Computed values

## K2ZrO3 [Pnma, no. 62]
r2SCAN+rVV10 results
magnetic moment: 0.00 μB/atom

## Li7O2Cl3 [I4/mmm]
DFT-r2SCAN results
magnetic moment: 0.00 μB/atom

## Cr2P5O16 [P2/c, no. 13]
DFT-r2SCAN results
remark: the magnetic order is undecided
magnetic moment: 0.22 μB/atom

## Al7BN8 [Cm, no. 8]
DFT-r2SCAN results
magnetic moment: 0.00 μB/atom

## Ce4Sn3O4 [Amm2, no. 38]
DFT-r2SCAN results
magnetic moment: 0.00 μB/atom

## B6As [R-3m]
DFT-r2SCAN results
magnetic moment: 0.00 μB/atom

## ZrSb2 [Pnma]
DFT-r2SCAN results
magnetic moment: 0.00 μB/atom

## wurtzite ZnS [P63mc, no. 186]
DFT-HSE06 results
magnetic moment: 0.00 μB/atom

## Pb8Sn7RuTe16 [Cm]
r2SCAN+rVV10 results
magnetic moment: 0.00 μB/atom

## KSr23Zr4O32 [Cmmm, no. 65]
r2SCAN0 results
remark: the magnetic order is undecided
magnetic moment: 0.02 μB/atom

## Hf3Te [I-4, no. 82]
r2SCAN+rVV10 results
magnetic moment: 0.00 μB/atom

## BS [R3m, no. 160]
optB86b-vdW results
magnetic moment: 0.00 μB/atom

## Zr4CN [Imma]
DFT-r2SCAN results
remark: the magnetic order is undecided
magnetic moment: 0.07 μB/atom

## In24Al7BiP32 [P-43m, no. 215]
r2SCANh results
magnetic moment: 0.00 μB/atom

## MgZr3Tc2 [Fd-3m, no. 227]
DFT-r2SCAN results
magnetic moment: 0.00 μB/atom

## Li2SmAu3 [P4/mmm]
DFT-r2SCAN results
remark: 4f moments left out
magnetic moment: 0.00 μB/atom

## Zn3CrN4 [Pmn21, no. 31]
DFT-r2SCAN results
magnetic moment: 0.00 μB/atom

## CaSnGeO5 [C2/c, no. 15]
DFT-HSE06 results
magnetic moment: 0.00 μB/atom

## MnFe4Si3 [Cmcm, no. 63]
DFT-r2SCAN results
magnetic moment: 0.00 μB/atom
measured: MnFe4Si3 (alloy, P63/mcm): saturation moment per atom 0.9523 μB (20 K, vibrating-sample magnetometry)

## ZrMoO4 [P2/c, no. 13]
r2SCAN+rVV10 results
magnetic moment: 0.33 μB/atom

## Mg2WO5 [Cmcm]
DFT-HSE06 results
magnetic moment: 0.00 μB/atom

## KGaTe [Cmcm, no. 63]
r2SCAN+rVV10 results
magnetic moment: 0.00 μB/atom

## Ag2CdSiO4 [Pc, no. 7]
DFT-r2SCAN results
magnetic moment: 0.00 μB/atom

## TiFe6Ga6 [Immm]
DFT-r2SCAN results
magnetic moment: 1.06 μB/atom